Calculated properties

According to r2SCAN, Ti₂Pt₂Ag (P4/mbm) has a theoretical band gap of 0.00 eV.
According to HSE06, CsHSO₄ (P2₁/c) has a theoretical band gap of 7.38 eV.
According to r2SCAN, Pd3Ag4Au (Immm) has a theoretical band gap of 0.00 eV.
At the HSE06 level, Ag₂AlBSe₄ (I-4) shows a theoretical band gap of 2.37 eV.
According to r²SCAN+rVV10, La₆InSe₅ (C2/m) has a theoretical band gap of 0.00 eV.
At the HSE06 level, KCrSe2 (R-3m) shows a theoretical band gap of 1.60 eV.
At the HSE06 level, KLi2CeBr6 (R3) shows a theoretical band gap of 4.84 eV.
At the r2SCAN level, Y₅Pd₂ (C2/c) shows a theoretical band gap of 0.00 eV.
According to HSE06, BaSrTa₂O₇ (Immm) has a theoretical band gap of 3.74 eV.
At the HSE06 level, C₂₁H₁₅BrO (Cc) shows a theoretical band gap of 2.90 eV.
According to r2SCAN, NiCo₂FeSe₆ (R3) has a theoretical band gap of 0.00 eV.
According to r2SCAN, TaRhCu4 (F-43m) has a theoretical band gap of 0.00 eV.
According to HSE06, TlBaNpS₄ (I4mm) has a theoretical band gap of 1.48 eV.
According to r2SCAN, WNiIr₂ (I4/mmm) has a theoretical band gap of 0.00 eV.
According to HSE06, MnScGaS₄ (Pnma) has a theoretical band gap of 2.26 eV.
At the r²SCAN+rVV10 level, Ba₂AgAs₃ (Fmmm) shows a theoretical band gap of 0.00 eV.
According to HSE06, C₁₃H₁₈BrClO₃ (P2₁) has a theoretical band gap of 5.44 eV.
According to HSE06, C₁₁H₈Cl₂N₂O₂ (P-1) has a theoretical band gap of 3.53 eV.
At the HSE06 level, YGa2BO6 (C2/c) shows a theoretical band gap of 5.37 eV.
According to r2SCAN, Th₂Ni₁₇ (P6₃/mmc) has a theoretical band gap of 0.00 eV.
At the r²SCAN+rVV10 level, BaAgZnBi₂ (I-4m2) shows a theoretical band gap of 0.00 eV.
At the r2SCAN level, C40 NbSi2 (P6222) shows a theoretical band gap of 0.00 eV. Measurements on it find a band gap of 0 eV (a metal, no gap).
At the r²SCAN+rVV10 level, Cs2(SH)Cl (P4/nmm) shows a theoretical band gap of 4.22 eV.
At the HSE06 level, Fe₃O₄F₂ (C2/m) shows a theoretical band gap of 1.27 eV.
At the r2SCAN level, K₂AuPuO₆ (I4/mmm) shows a theoretical band gap of 0.95 eV.
At the r2SCAN level, Sr2AuSn6 (Amm2) shows a theoretical band gap of 0.00 eV.
At the HSE06 level, La2TiZnAs2O2 (P-4m2) shows a theoretical band gap of 0.00 eV.
According to r²SCAN+U+rVV10, TlMnSnBr₅ (C2/c) has a theoretical band gap of 2.80 eV.
According to HSE06, LaBi₃Ni₄O₁₂ (P1) has a theoretical band gap of 1.62 eV.
According to r2SCAN, CaSb2H2F14 (P21/c) has a theoretical band gap of 6.03 eV.
At the HSE06 level, CaBi₃Ru₄O₁₄ (C2) shows a theoretical band gap of 0.00 eV.
According to r²SCAN+rVV10, C13H9FN4O4 (P-1) has a theoretical band gap of 1.71 eV.